First-principles data

According to RPBE, the (100) surface of GaRu2Er3Ge2 (C2/m) has a non-dissociative N2 adsorption energy with the RPBE functional of -0.57 eV. At the r2SCAN+rVV10 level, LaGa3Te6 (C2/c) (elements: metals) (remark: another defect is cheaper) shows a lowest formation energy of an AB + BA antisite defect pair of 2.55 eV. At the r2SCAN0 level, Ba4ZrO6 (R-3c) shows a ΔHf of -3.12 eV/atom. At the r2SCAN, against HSE06's band edges level, a B_Si center in GaLiSi2N4 (I-4) shows an acceptor charge transition level referenced to the VBM of 1.70 eV and a depth of the deepest CTL from the closest band edge of 1.70 eV. According to r²SCAN, the (11-22) surface of Hf5Sn4 (P63/mcm) has a vacuum work function of 4.19 eV. According to r²SCAN, Pt2Sb (Pnma) has a ΔHf of -0.21 eV/atom. At the r²SCAN level, CaN2 (I4/mmm) shows a volumetric mass density of 2.94 g/cm^3, an energy above the convex hull of competing phases of 8 meV atom⁻¹ and a cohesive energy Ec of 4.52 eV/atom. At the r²SCAN level, the (151) surface of Nd5NSe4 (C2/m) shows a vacuum work function of 2.46 eV. According to r²SCAN, Ru2ThSi2 (I4/mmm) has an average volume per atom of 17.2 Å³ per atom. According to r2SCAN+rVV10, a v_Ag^0 center in AgCs2Cl3 (Pnma) has a vacancy-induced Δμ_tot of 0.76 μB. According to r²SCAN, Zn23Zr6Si (Fm-3m) has a ΔHf of -0.34 eV/atom. According to r2SCAN+rVV10, HgCd35Te24Se12 (P-4m2) has an average volume per atom of 32.2 Å³ per atom. At the r2SCAN+rVV10 level, MgCa3Se4 (Cmmm) shows an average volume per atom of 24.4 Å³ per atom. At the r²SCAN level, Re2Zn5N8 (I-4m2) shows an average volume per atom of 12.7 Å³ per atom. At the r²SCAN level, Sn2HfO6 (P4_2/mnm) shows an average volume per atom of 12.3 Å³ per atom. At the an estimate of Ce³⁺'s light (PBEsol ΔSCF and a learned potential's force constants) level, La2SiO5 (P2_1/c) shows an estimated ΔE_Stokes(Ce³⁺) of 0.14 eV and an estimated spectral width of each of the two luminescence bands of trivalent cerium at 300 K of 153 meV.